First-principles data

Formula & Symmetry & Method & Result & experiment \\
\hline
monoclinic Na$_{3}$BP$_{2}$ & P2$_{1}$/c & DFT (r2SCAN) & elastic constant (C44) 9.5 GPa; elastic constant (C55) 8.9 GPa; elastic constant (C66) 16.7 GPa; elastic constant (C15) 1.0 GPa; elastic constant (C25) 2.9 GPa; elastic constant (C35) -3.0 GPa & - \\
cubic La$_{2}$AuIn & Fm$\bar{3}$m & DFT (r2SCAN) & states at Fermi level with spin-orbit coupling 0.66 per eV per atom & - \\
Ca2PdH6 & I4/mmm & DFT (r2SCAN) & permittivity at 633 nm (ε1) -1.3; permittivity at 633 nm (ε2) 0.89 & - \\
PtK$_{2}$RbO$_{4}$ & #119 & DFT (r2SCAN) & net magnetic moment 0.00 μB/atom & - \\
orthorhombic Rb$_{2}$PbBr$_{4}$ & Pbam & r2SCAN+rVV10 & volume 37.9 Å³/atom & - \\
triclinic C$_{15}$H$_{16}$Cl$_{2}$N$_{2}$Pd & P$\bar{1}$ & hybrid DFT (HSE06) & calculated least direct gap 2.79 eV; calculated band gap with spin-orbit coupling 2.74 eV & - \\
orthorhombic NpSCl & Pmmn & r2SCAN+rVV10 shifted to the HSE06 gap & refractive index at long wavelengths 2.25; electronic permittivity 5.06; refractive index at 589 nm 2.35; birefringence at long wavelengths 0.085; birefringence at 589 nm 0.117; Abbe number 14 & - \\
Ca4ZnCoSi4O14 & P-4 & r2SCAN+U & mean electron effective mass 0.49 m_e & - \\
triclinic C$_{9}$H$_{13}$CuIN$_{9}$S$_{3}$ & P$\bar{1}$ & r2SCAN+rVV10 shifted to the HSE06 gap & calculated onset above band gap 0.00 eV; onset of direct absorption at 10 per μm 3.51 eV; direct absorption at 589 nm 0.00 per μm; efficiency of an ideal solar cell 0.5 μm thick by direct absorption 8.4 % & - \\
orthorhombic YbPdIn$_{2}$ & Cmcm & DFT (r2SCAN) & interband ε2 (3 eV) 11; interband ε2 (5 eV) 5.0 & - \\
goethite (FeO(OH)) & Pnma & r2SCAN+U & gap slope with pressure -11.4 meV/GPa; calculated gap slope with log volume 1.37 eV; calculated least direct gap slope with log volume 1.37 eV; log moment slope with log volume 0.05; hydrostatic bulk modulus 120 GPa & bulk modulus = 111 GPa (compression to 24.5 GPa at room temperature) \\
orthorhombic Ca$_{3}$Ni$_{4}$As$_{4}$ & Immm & DFT (r2SCAN) & reflectance (450 nm) 41 %; reflectance (550 nm) 43 %; reflectance (633 nm) 51 %; reflectance (650 nm) 51 % & - \\
hexagonal La$_{3}$Ir$_{2}$PtZn$_{3}$ & P$\bar{6}$2m & DFT (r2SCAN) & unscreened plasma energy of free electrons 3.31 eV; least unscreened plasma energy over polarisations 2.89 eV; lowest plasmon 12.88 eV; plasmonic quality −ε1/ε2 at 633 nm 0.12; sunlight absorbed by an opaque piece 40 %; daylight through a 10 nm film 24 % & - \\
monoclinic CsK$_{2}$(CO$_{3}$)$_{2}$ & C2/m & DFT (r2SCAN) & net magnetic moment 0.09 μB/atom & - \\
Y8As3TeSe4 & R-3m & r2SCAN+rVV10 & nearest neighbours (Y–Se) 2.81 Å; nearest neighbours (Y–As) 2.85 Å; nearest neighbours (Y–Te) 3.02 Å & - \\
tetragonal CaRh$_{2}$Sn$_{2}$ & P4/nmm & DFT (r2SCAN) & states at Fermi level with spin-orbit coupling 0.48 per eV per atom & - \\
trigonal Nb$_{3}$MoGa$_{2}$C$_{2}$ & P3m1 & DFT (r2SCAN) & wavelength (dip in reflectance) 690 nm; reflectance (dip in reflectance) 47 % & - \\
KFeCr2O8 & C2/m & hybrid DFT (HSE06) & calculated band gap 3.14 eV & - \\
orthorhombic Co$_{2}$(TeO$_{3}$)F$_{2}$ & Pnma & r2SCAN+U & sizes of spin moments (with spin-orbit coupling, Co) 2.61 μB & - \\
La2ZnS4 & P21/m & r2SCAN+SOC & valence spin splitting 0.00 meV; valence spin splitting coefficient α 0.00 eV Å; conduction spin splitting 0.00 meV; conduction spin splitting coefficient α 0.00 eV Å & - \\
Al$_{8}$Cu$_{4}$Ce & #139 & DFT (r2SCAN) & resistivity times mean free path along worst axis 21.5 ×10⁻¹⁶ Ω m² & - \\
Sr2Rh3Ge & R-3m & DFT (r2SCAN) & mean Bader basin volume (Sr) 16.6 Å³; mean Bader basin volume (Rh) 20.9 Å³; mean Bader basin volume (Ge) 17.9 Å³ & - \\
monoclinic MnO(SO$_{4}$) & C2/c & r2SCAN+U & bulk over shear modulus 1.62; longitudinal sound speed 6.85 km/s; transverse sound speed 3.98 km/s; mean sound speed 4.42 km/s; Debye temperature 590 K; minimum lattice thermal conductivity 1.7 W/(m K) & - \\
EuV2PoO8 & I-4m2 & DFT (r2SCAN) & net magnetic moment 0.58 μB/atom & - \\